RbAgGaF₅ (Pmmm) by DD-RSH-CAM -> calculated VBM–CBM gap 9.3 eV
Rb₂SeI₆ (Fm-3m) by r²SCAN -> calculated VBM–CBM gap 0.9 eV
Zn₃SSe₂ (I-4m2), +2.4% biaxial strain in the (001) plane by PBEsol -> calculated VBM–CBM gap 1.3 eV
PtPdIn (C2/m), +1.8% shear strain between [010] and [001] by HSE06 -> calculated VBM–CBM gap 0.0 eV
CuInSiS₄ (I-4) by r²SCAN -> calculated VBM–CBM gap 1.8 eV
Au₁₀ZnAg (C2/m) by HSE03 -> calculated VBM–CBM gap 0.0 eV
Pb₂Ge₃ (Imma) by r²SCAN -> calculated VBM–CBM gap 0.0 eV
SrThF₆ (Fm-3m) by DD-r2SCANH -> calculated VBM–CBM gap 12.8 eV
AlSnS₂ (R-3m) by PBEsol -> calculated VBM–CBM gap 0.0 eV
alpha-Ga₂O₃ (R-3c), -2.4% biaxial strain in the (10-10) plane by HISS -> calculated VBM–CBM gap 6.0 eV [measured: unstrained Ga2O3 (α, corundum, R-3c): band gap 5.1 eV]
RhPtZnSn (Pmmm) by r²SCAN -> calculated VBM–CBM gap 0.0 eV
LiIBr₂ (P6₃/mmc), -1% uniaxial strain along [1-100] by HSE06 -> calculated VBM–CBM gap 1.7 eV
wurtzite-stannite Ag₂ZnSiS₄, -2% biaxial strain in the (001) plane by PBEsol -> calculated VBM–CBM gap 1.3 eV [measured: unstrained Ag2ZnSiS4 (monoclinic, Pc): band gap 3.28 eV (direct)]
InGa₂TeSe₂ (P3m1) by r2SCAN+D3(BJ) -> calculated VBM–CBM gap 0.6 eV
Ta₇Pt (I4/mmm), -1.5% uniaxial strain along [100] by PBEsol -> calculated VBM–CBM gap 0.0 eV
chalcopyrite ZnGeAs₂ by PBEsol+D3(BJ) -> calculated VBM–CBM gap 0.3 eV [measured: band gap 1.15 eV]